Task: estimate the DFT-r2SCAN result for CaAs2O6 (space group C2/c).
Answer: density 3.28 g cm⁻³, energy above the lowest-energy combination of other phases 94 meV per atom and cohesive energy of the solid 4.60 eV atom⁻¹

Task: estimate the DFT-HSE06 result for orthorhombic strontium tungstate (SrWO$_4$) (space group No. 36).
Answer: calculated energy gap 3.75 eV

Q: What does DFT-r2SCAN give for orthorhombic CrGaSiO$_5$ (space group No. 62)?
A: The largest atom-resolved magnetic moment is 2.39 μ_B, the J$_s$ is 0.00 T and the lowest energy among non-FM spin configurations, referenced to FM is -8 meV per magnetic atom.

Q: What does r2SCAN+rVV10 give for rhombohedral CdHgSeS (space group No. 160)?
A: The mean atomic volume is 27.0 Å^3/atom.

Q: What does r2SCAN+rVV10 give for hexagonal Sn$_4$InPt$_4$Cs (space group No. 187)?
A: The ΔH$_f$ is -0.48 eV atom⁻¹.

Q: What does DFT-r2SCAN give for Co3Rh (space group C2/m)?
A: The bulk modulus K is 215 GPa.

Q: What does DFT-HSE06 give for trigonal La$_8$C$_3$N$_{12}$ (space group No. 162)?
A: The mean atomic volume is 18.3 Å^3/atom.

Q: What does r2SCAN+rVV10 give for rhombohedral W$_3$KTe$_3$ (space group No. 148)?
A: The mean atomic volume is 26.6 Å^3/atom.

Task: estimate the PET-MAD result for cubic perovskite SrNbO3 (space group Pm-3m) (temperature: 1600).
Answer: difference between the highest and lowest coefficients of linear thermal expansion along the lattice axes over 300–1600 K, from molecular dynamics with a universal machine-learning interatomic potential 0.0 10⁻⁶/K

Q: What does DFT-r2SCAN give for orthorhombic SnPdPr$_2$O$_7$ (space group No. 74) (remark: 4f levels left out)?
A: The calculated energy gap is 0.99 eV.

Q: What does DFT-r2SCAN give for rhombohedral calcium selenide (CaSe) (space group No. 166)?
A: The bulk modulus K is 52 GPa.
In the lab, CaSe (Fm-3m) shows a bulk modulus of 51 GPa (equation of state).

Task: estimate the r2SCAN+rVV10 result for tetragonal AgYCa$_2$Te$_4$ (space group No. 139).
Answer: ΔH$_f$ -1.46 eV atom⁻¹

Task: estimate the r2SCAN+U result for 2H-copper scandium oxide.
Answer: calculated E$_g$ (direct) 3.13 eV
Measurements on CuScO2 (3-layer polytype, R-3m) find an optical gap of 3.88 eV (powder, UV-vis absorption spectra).

Q: What does r2SCAN+rVV10 give for monoclinic InZnAgTe$_3$ (space group No. 8)?
A: The density is 5.88 g cm⁻³, the energy above the lowest-energy combination of other phases is 14 meV per atom and the cohesive energy of the solid is 2.88 eV atom⁻¹.

Task: estimate the DFT (LDA) result for tetragonal Al$_6$TiSc$_2$ (space group No. 141).
Answer: repulsive spin-fluctuation interaction strength μ$_s$ 0.26

Q: What does DFT-r2SCAN give for Ti3AlC2 (space group P63/mmc)?
A: The density is 4.25 g cm⁻³, the energy above the lowest-energy combination of other phases is -9 meV per atom, the cohesive energy of the solid is 6.36 eV atom⁻¹ and the total DOS at the Fermi energy is 0.28 per eV per atom.
When it is measured, the density is 4.25 g/cm³ (hexagonal MAX phase, theoretical density).

Task: estimate the r2SCAN+rVV10 result for tetragonal Mo$_2$WTa$_4$As$_2$ (space group No. 139).
Answer: Wulff-shape surface energy Σγ_hkl A$_{hkl}$/ΣA_hkl 1.10 J/m², area fraction of the dominant facet family in the Wulff shape 70 %, Wulff shape flatness 4.46, elongation of the Wulff shape 1, sphericity of the Wulff shape 0.64 and formation energy of a 5 nm nanoparticle -0.088 eV atom⁻¹

Q: What does DFT-r2SCAN give for cubic Ta$_2$Ti$_2$Cu$_3$CaO$_{12}$ (space group No. 201)?
A: The G-modulus is 102 GPa and the E is 265 GPa.

Task: estimate the r2SCAN+rVV10 result for Rb2Na (space group P63/mmc).
Answer: largest atom-resolved magnetic moment 0.08 μ_B, J$_s$ 0.00 T, Fermi-level spin polarization magnitude 6 % and lowest energy among non-FM spin configurations, referenced to FM 20 meV per magnetic atom

Q: What does DFT-r2SCAN give for hexagonal BeTiP (space group No. 194)?
A: The magnetic moment is 0.00 μB per atom.

Q: What does r2SCANh give for triclinic Al$_5$Cd$_6$Cu$_6$GeS$_{18}$ (space group No. 1)?
A: The ΔH$_f$ is -0.85 eV atom⁻¹.

Task: estimate the DFT-PBEsol result for monoclinic titanium dioxide (TiO$_2$) (space group No. 12).
Answer: bulk modulus K 190 GPa
In experiments on TiO2 (phase not stated), the bulk modulus is 215 GPa.

Q: What does r2SCAN+rVV10 give for Cs2MgCl4 (space group I4/mmm)?
A: The mean atomic volume is 30.6 Å^3/atom.
Experimentally, Cs2MgCl4 (Pnma) has a volume of 34.72 Å³/atom (diffraction).

Q: What does HSEsol give for rhombohedral GaZn$_3$Mg$_{12}$Se$_{16}$ (space group No. 160)?
A: The ΔH$_f$ is -1.22 eV atom⁻¹.

Task: estimate the DFT-r2SCAN result for a neutral platinum vacancy defect in hexagonal Be$_2$Pt$_3$Y (space group No. 191).
Answer: change in net magnetic moment per vacancy 0.00 μ_B

Q: What does G0W0 with the Bethe-Salpeter equation (from r2SCAN) give for TaVO5 (space group Pnma)?
A: The calculated optical gap E$_{opt}$ from G_0W_0 plus the Bethe-Salpeter equation is 3.48 eV, the G0W0-BSE energy of the first direct exciton is 3.51 eV and the calculated E$_b$ of the optical-gap exciton is 0.53 eV.

Q: What does r2SCAN+U give for monoclinic Ni$_2$Cu$_3$SbO$_6$ (space group No. 12)?
A: The ΔH$_f$ is -1.16 eV atom⁻¹.

Q: What does GW (G0W0@r2SCAN) give for rhombohedral Mo$_8$RuMg$_{23}$O$_{48}$ (space group No. 146) (start: r²SCAN)?
A: The calculated energy gap is 1.94 eV.

Q: What does DFT-r2SCAN give for a (1 1 1)-oriented monoclinic NiLu$_2$Si$_6$ surface (space group No. 12) (spin-paired calculation)?
A: The γ$_{surf}$ is 1.55 J/m².

Q: What does DFT-r2SCAN give for a hydrogen interstitial in orthorhombic HfMgAs$_2$ (space group No. 58)?
A: The H binding energy (one added atom) is -0.94 eV, the relaxation volume of one H interstitial is 1.5 Å^3 and the change in total cell magnetisation on addition of one hydrogen atom is 0.00 μ_B.

Task: estimate the r2SCAN+U result for trigonal V$_3$LaCa$_4$O$_{13}$ (space group No. 147).
Answer: mean atomic volume 14.0 Å^3/atom

Task: estimate the DFT-r2SCAN result for LaRh2P (space group Cmcm).
Answer: mean atomic volume 18.3 Å^3/atom